C16H12S2 (P21): calculated and measured properties

Volume
- calculated, SevenNet-l3i5+D3(BJ) (machine-learned potential): 10.44 Å³/atom
- calculated, HSE06+D3: 10.6 Å³/atom
- calculated, r²SCAN+D3(BJ)-ATM: 10.41 Å³/atom
- calculated, rVV10: 10.21 Å³/atom
- expt.: 10.77 Å³/atom (300 K, diffraction)